DFT results

crystal  symmetry  theory  bulk modulus [GPa]  expt.
Li2Y2Ge2Mo9O24  P3m1  r2SCAN+rVV10  152  -
MnFe  Pmmn  r2SCAN  120  -
MnFeO3  C2/m, monoclinic  r2SCAN+U  122  -
NaLi2TlCd4Co2S8  P-3m1, trigonal  r2SCAN  50  -
ScTa2CoOs4B2  P4/mbm, tetragonal  r2SCAN  286  -
orthorhombic MnNiGe  Pnma, orthorhombic  r2SCAN  119  -
alpha-BeSO4  -  r2SCAN+rVV10  39  -
CaSiO3  P21/m, monoclinic  r2SCAN  97  CaSiO3 (perovskite, Pm-3m): bulk modulus = 232 GPa (298 K, isothermal)
Rb3Y2(AsO4)3  R-3c  r2SCAN  67  -
CaAuAs  P63/mmc, hexagonal  r2SCAN+rVV10  72  -
Cd7CoCr22S40  C2, monoclinic  r2SCAN  90  -
FeCo4  I4/m  r2SCAN  202  -
Lu2Ta3ReRu8OsSn5  P1  r2SCAN  219  -
YRuO4  P2/c, monoclinic  r2SCAN  153  -
natisite-type Li2VSiO5  -  r2SCAN+U  114  bulk modulus = 99 GPa (single crystal, 295 K, high-pressure single-crystal XRD to 8.5 GPa)
Ca7Ni13  Cmcm, orthorhombic  r2SCAN  89  -